DFT results

ordered HfSn$_{0.5}$Ge$_{0.5}$O$_4$ [#65] ((001) biaxial strain, ε = +1%) was studied in PBEsol (remark: without LO-TO splitting), where its top optical phonon equals 763 cm⁻¹.

Au$_2$NiPt [#187] was studied in MACE-MPA-0 (machine-learned potential) (remark: without LO-TO splitting), where its top optical phonon equals 194 cm⁻¹.

Within PBEsol, MgCdTe2 [R3m] (+1.5% biaxial strain in the (0001) plane, other dimensions held) (remark: without LO-TO splitting) is found to have a top optical phonon of 240 cm⁻¹.

BeCdSSe [#160] was studied in PBEsol (remark: without LO-TO splitting), where its top optical phonon equals 581 cm⁻¹.

Within PBE, AlAs$_3$Ga$_2$ [#44] (+0.8% strain applied along the [010] axis) (remark: without LO-TO splitting) is found to have a top optical phonon of 343 cm⁻¹.

SeSn [#129] was studied in rev-vdW-DF2 (remark: without LO-TO splitting), where its top optical phonon equals 126 cm⁻¹.

Within PET-OMat-S (machine-learned potential), Al$_3$Ru$_2$Ti [#47] (remark: without LO-TO splitting) is found to have a top optical phonon of 381 cm⁻¹.

Within GFN1-xTB (tight binding), ordered Si$_{0.5}$Ge$_{0.5}$ [#156] (remark: without LO-TO splitting) is found to have a top optical phonon of 429 cm⁻¹. When Si0.5Ge0.5 (diamond-type random alloy, Fd-3m) is measured, the highest zone-centre phonon is 490 cm⁻¹ (film, 300 K, Raman scattering).

Within r2SCAN, CuAu-ordered GaP$_{0.5}$As$_{0.5}$ (remark: without LO-TO splitting) is found to have a top optical phonon of 354 cm⁻¹.

FeSi-type OsSi [#198] was studied in PET-OMat-S (machine-learned potential) (remark: without LO-TO splitting), where its top optical phonon equals 469 cm⁻¹.

BiCr$_3$Fe$_3$Ga [#6] was studied in PET-OMat-S (machine-learned potential) (remark: without LO-TO splitting), where its top optical phonon equals 261 cm⁻¹.

Within MACE-MPA-0 (machine-learned potential), PtAgCu3 [R3m] (remark: without LO-TO splitting) is found to have a top optical phonon of 222 cm⁻¹.